Simulation summary

cubic perovskite BZO
functional: revPBE+D3
average volume per atom: 14.9 Å³ per atom
experiment: volume 14.73 Å³/atom (diffraction)

tetragonal Na₂Ti₂As₂O in I4/mmm
functional: SCAN
remark: in its own antiferromagnetic order
net magnetization: 0.00 Bohr magnetons per atom

huebnerite manganese(II) tungstate
functional: DFT (r2SCAN)
heat of formation: -2.31 eV atom⁻¹
experiment: formation enthalpy -315.52 kcal/mol (298 K, derived using literature thermochemical data, hydrogen reduction equilibrium)

nickel(II) orthosilicate spinel
functional: revPBE
average volume per atom: 9.8 Å³ per atom
experiment: volume 9.30 Å³/atom (293 K, diffraction)

fcc Ir in Fm-3m
functional: PET-MAD, Reuss's bound at 300 K, on a structure that the potential relaxed and DFT didn't
compression modulus: 271 GPa
experiment: bulk modulus 355 GPa (fcc)

hexagonal Lu₅In₃ in P6₃/mcm
functional: r²SCANh
heat of formation: -0.47 eV atom⁻¹

monoclinic manganese phosphorus trisulfide (MnPS₃) in C2/m
functional: DFT-PBEsol
unit-cell edge length a: 5.945 Å
b: 10.307 Å
c-axis length: 6.859 Å
∠(a, c): 106.57 degrees
experiment: a = 6.077, b = 10.524, c = 6.796 Å (on the paper's own axes)

pyrite-type nickel disulfide in Pa3̄
functional: rev-vdW-DF2
compression modulus: 103 GPa
experiment: bulk modulus 109 GPa (vaesite, isothermal, linear P-V fit to 4 GPa, static compression)

zinc-blende beryllium selenide
functional: vdW-DF3-opt2
average volume per atom: 17.1 Å³ per atom

BaB6 in Pm-3m
functional: r²SCAN+D4
compression modulus: 152 GPa

orthorhombic Cs₂Sb in Pnma
functional: optB88-vdW
unit-cell edge length a: 16.080 Å
b: 6.338 Å
c-axis length: 11.185 Å
experiment: a = 15.985, b = 6.319, c = 10.995 Å (diffraction, on the paper's own axes)

orthorhombic Ba₂In₂Se₅ in Pbca
functional: PBE0
unit-cell edge length a: 12.384 Å
b: 13.801 Å
c-axis length: 13.319 Å
experiment: a = 12.225, b = 13.657, c = 13.182 Å (diffraction, on the paper's own axes)